Simulation summary

With HSE, we obtain for LiVO3 (lithium metavanadate) in R3c a theoretical minimum direct band gap of 4.08 eV. Experimentally, LiVO3 (C2/c) has a band gap of 3.1 eV (powder, 295 K, diffuse reflectance).

With r²SCAN, we obtain for SnS2 (tin disulfide) in Fd-3m a maximum directional lattice thermal conductivity at 300 K from the Boltzmann transport equation with r2SCAN of 6.50 W/mK.

With r2SCAN, with independent particles, we obtain for SrLa2Cu6 in P6/mmm a film k at 365 nm of 2.32 and a thin-film refractive index (n) at λ = 365 nm of 1.88.

Calculations on Sc5HfN5 (scandium hafnium nitride) in C2/m with r²SCAN yield a magnetic moment per atom of 0.0 μ_B/atom.

With r2SCAN+rVV10, we obtain for the Mg-Ag-Sn compound MgAg3Sn in Cmcm a calculated density of 8.34 g/cm³, a decomposition energy ΔEd (compound minus competing phases) of 30 meV atom⁻¹, a cohesive energy (E_coh) of 3.02 eV/atom and a D(EF) of 0.27 per eV per atom.

Calculations on BaAg2Zn3 in P6/mmm with r²SCAN yield an electrical resistivity at 300 K of 34 μΩ cm.

With r²SCAN, we obtain for RhSbAs in P2_1 (no spin) a heat of formation of -0.5 eV/atom.

With anisotropic Eliashberg theory in r2SCAN, we obtain for Sc2N in R-3m a Tc (anisotropic Eliashberg, r2SCAN, any SOC correction included) of 0.6 K.

With r²SCAN, we obtain for Ba5ScO6 (barium scandium oxide) in C2/m a heat of formation of -2.8 eV/atom.

Calculations on Sc3BO6 in Cmc2_1 with r²SCAN yield a V/N of 10 Å³ per atom.

With r2SCAN+rVV10, we obtain for RaF2 in Fm-3m a bulk modulus K of 59 GPa.

Calculations on Mn2Ge (manganese germanide) in Fmmm with r²SCAN yield a calculated density of 7.00 g/cm³, a decomposition energy ΔEd (compound minus competing phases) of 101 meV atom⁻¹, a cohesive energy (E_coh) of 3.53 eV/atom and a D(EF) of 0.55 per eV per atom.

Calculations on chalcopyrite LiGaTe2 in I-42d with strained cells' levels (r2SCAN, without spin-orbit coupling) yield a deformation potential constant for holes of 1.1 eV.

With AMSET without the carriers' screening of phonons (r2SCAN's bands fitted to HSE06's, with spin-orbit coupling), we obtain for Sc2GeTe4 in C2/m (temperature: 600, bands: hse06, carriers: holes, doping: 19) an AMSET thermopower at 600 K for 10¹⁹ cm⁻³ hole doping of 365 μV K⁻¹, a p-type PF_max (AMSET, 600 K) of 13.2 μW/(cm K²), a (S²σ)_max for hole doping along the highest-PF axis (AMSET, T = 600 K) of 23.4 μW/(cm K²), a best-to-worst-axis S²σ ratio at 600 K from AMSET, at the hole concentration that maximises the best-axis S²σ of 5.9 and a p-type zT_max at 600 K for an assumed κ_lat of 0.43.

Calculations on the (120) surface of Fe2P3O10 in P21/m with r2SCAN+U yield a surface energy γ of 0.8 J/m².

With r2SCAN+rVV10, we obtain for Zr3Te2 (zirconium telluride) in I4/mmm a heat of formation of -0.9 eV/atom.